Computed values

SnSi2Ge3 [P3m1], B on the Si site (site 1 of 2), doped with 25% boron
functional: DFT (LDA)
calculated gap between filled and empty levels: 0.000 eV

InAl2GaO6 [R3]
functional: MACE-MPA-0 (machine-learned potential)
shear modulus (Hill average): 94.74 GPa
Young's modulus (Hill average): 244.7 GPa
elastic constant C11: 355.3 GPa
elastic constant C12: 155.9 GPa
elastic constant C13: 108.5 GPa
elastic constant C33: 312.8 GPa

RuNiSi2 [Pmn21]
functional: MACE-MPA-0 (machine-learned potential)
lowest optical phonon at the zone centre (negative if imaginary): 126.9 cm⁻¹

(100) MgZnO2 surface [Pmn2_1], thickness t = 6.5 Å
functional: DFT-PBEsol
mean distance to the nearest neighbour: 1.908 Å
distance between the film's outermost nuclei: 4.962 Å
shortest distance between two atoms: 1.870 Å

(0001) Mn3Pt surface [P6_3/mmc], thickness t = 4.0 Å
functional: DFT (LDA)
remark: doubtful
density of states at the Fermi level: 1.288 states/eV per atom

(010) IrPtSi2 surface [Pmc2_1], thickness t = 12.0 Å
functional: DFT (LDA)
work function: 4.78 eV

Cd2ZnSTe2 [Cm]
functional: DFT-PBE
shortest distance between two atoms: 2.349 Å

3R-tungsten(IV) sulfide
functional: HSE06@PBE
calculated band gap: 1.37 eV
experiment: optical gap = 2.07 eV (3R)

GeC2Si3N8 [Pm]
functional: SevenNet-l3i5 (machine-learned potential)
highest zone-centre vibration of the computed cell: 1143 cm⁻¹

MnHg2S3 [I-4m2], P on the S site (next to 2 Hg and 2 Mn), 1 out of 12
functional: DFT-PBEsol
lattice constant a: 4.055 Å
lattice constant c: 16.77 Å
mean distance from the doped site to its 4 nearest neighbours: 2.373 Å
change in volume per atom: -1.252 %

NiFe [P-6m2]
functional: DFT-PBEsol
calculated band gap: 0.00 eV

(11-20) In2PSb surface [P3m1], thickness t = 6.6 Å
functional: DFT-PBE
calculated band gap: 0.68 eV

(11-20) O3-sodium cobalt oxide surface [R-3m], thickness t = 7.3 Å
functional: PW91
remark: doubtful: it includes the strain energy of another functional's geometry
surface energy: 1.61 J/m²

(010) Ga2AlAs3 surface [Imm2], thickness t = 12.2 Å
functional: DFT-PBE
mean distance to the nearest neighbour: 2.470 Å
distance between the film's outermost nuclei: 10.62 Å
shortest distance between two atoms: 2.456 Å

InP (indium monophosphide) [Imm2], -1.2% biaxial strain in the (110) plane
functional: DFT-PBE
lattice constant a: 4.155 Å
lattice constant b: 4.254 Å
lattice constant c: 5.876 Å

(111) CaF2-type cobalt disilicide surface, thickness t = 15.4 Å
functional: DFT-PBEsol
density of states within about 0.2 eV of the Fermi level: 0.470 states/eV per atom

CdCl2 (cadmium dichloride) [R-3m]
functional: r²SCAN+D3(BJ)
volume: 24.8 Å³ per atom
experiment: volume = 24.94 Å³/atom (diffraction)

CuGaSe2 (CGSe) [P-4m2]
functional: DFT-PBE
calculated band gap: 0.00 eV
experiment: CuGaSe2 (chalcopyrite, I-42d): band gap = 1.63 eV (298 K, one of two listed values)

H4MnO2Cl2 [C2/m], Br substituting for Cl, 1 in 8
functional: DFT-r2SCAN
remark: not the ground state
net spin moment of the cell: 20 μB
largest spin moment on one atom: 4.555 μB

(110) ZnCdO2 surface [P4/mmm], thickness t = 6.9 Å
functional: DFT-r2SCAN
electron affinity: 4.39 eV

W6C5 [C2/m]
functional: PET-OMat-S (machine-learned potential)
energy of formation: 0.13 eV per atom

4H-stannic sulfide
functional: PBE+D3(BJ)
volume: 22.6 Å³ per atom

Ga3InN4 [Cm]
functional: DFT-PBEsol
volume: 12.3 Å³ per atom

SnGeSb4Te2S6 [Cm]
functional: rev-vdW-DF2
volume: 26.0 Å³ per atom

Bi2Sb2Se3Te3 [Cm], sheet, 1 layer
functional: r²SCAN+rVV10
remark: doubtful
electron affinity: 4.79 eV

(110) rocksalt indium(II) selenide surface [Fm-3m], thickness t = 4.2 Å
functional: DFT-PBE
surface energy: 0.24 J/m²

(100) Al5P2As3 surface [I-4m2], thickness t = 7.9 Å
functional: PET-OMat-S (machine-learned potential)
surface energy: 0.76 J/m²

La5Pb3 [P63/mcm], Sr substituting for La (8-fold site), 1 in 20
functional: DFT-PBE
substitution energy: 0.17 eV

CaPbB4C4 [I422]
functional: SevenNet-0 (machine-learned potential)
shear modulus (Hill average): 38.87 GPa
Young's modulus (Hill average): 103.5 GPa
highest zone-centre vibration of the computed cell: 1380 cm⁻¹
Poisson's ratio (Hill average): 0.332
longitudinal speed of sound in a polycrystal: 5.640 km/s
transverse speed of sound in a polycrystal: 2.831 km/s

K3NaTeSO8 [P3m1]
functional: DFT-PBEsol
energy of formation: -1.68 eV per atom

AlCu [R-3m]
functional: PET-OMAD-S (machine-learned potential)
energy of formation: -0.14 eV per atom
experiment: AlCu (η2, C2/m): formation enthalpy = -39.9 kJ/mol

Hf3Se2S4, sheet
functional: DFT-PBEsol
remark: doubtful: the cell and its end members may not have kept one structure
energy of mixing from HfSe2 and HfS2 as such sheets: -0.382 meV/atom